AgFeH4 [#65] / DFT (LDA) / total magnetic moment per atom: 0.30 Bohr magnetons per atom
Sr3Ti2RuO9 [#123] / DFT (LDA) / total magnetic moment per atom: 0.00 Bohr magnetons per atom
Pt5Co4Pd [#83] / DFT (LDA) / total magnetic moment per atom: 0.90 Bohr magnetons per atom
NiFe [Pm-3m] / optB88-vdW / total magnetic moment per atom: 1.71 Bohr magnetons per atom; vs lab value: NiFe (alloy, Fm-3m): saturation moment per atom 1.64 μB (magnetic induction)
Ti4Mn2Ag3O13 [C2/m] / PBE+U / total magnetic moment per atom: 0.32 Bohr magnetons per atom
FeNbSe4 [#187], uniaxial [11-20] strain of +1.5%, laterally clamped / rev-vdW-DF2 / total magnetic moment per atom: 0.24 Bohr magnetons per atom
KLaCrO4 [#107] / DFT-PBEsol / total magnetic moment per atom: 0.29 Bohr magnetons per atom
CaV2B2O7 [R-3c] / PBE+U / total magnetic moment per atom: 0.00 Bohr magnetons per atom
Cu4Co3Ni [#123] / DFT-PBEsol / total magnetic moment per atom: 0.68 Bohr magnetons per atom
BaRbFe4As4 [#65], AFM, alternating (001) planes / DFT-PBE / total magnetic moment per atom: 0.00 Bohr magnetons per atom
RhCu [#194] / r²SCAN+rVV10 (remark: doubtful) / total magnetic moment per atom: 0.25 Bohr magnetons per atom
PtNi5 [#65], -1% uniaxial deformation along [001] / BLYP / total magnetic moment per atom: 0.60 Bohr magnetons per atom
MgGd3Ni14 [R3m] / PBE+U / total magnetic moment per atom: 0.99 Bohr magnetons per atom
MnCoPd3Pt3 [#25] / DFT-PBEsol / total magnetic moment per atom: 0.94 Bohr magnetons per atom
cubic SrRuO3 [Pm-3m] / WC (remark: doubtful) / total magnetic moment per atom: 0.29 Bohr magnetons per atom; vs lab value: SrRuO3 (perovskite): saturation moment per atom 0.32 μB (approximate, ground state)
TiPtAl2 [#225], +1% uniaxial deformation along [110] / WC / total magnetic moment per atom: 0.52 Bohr magnetons per atom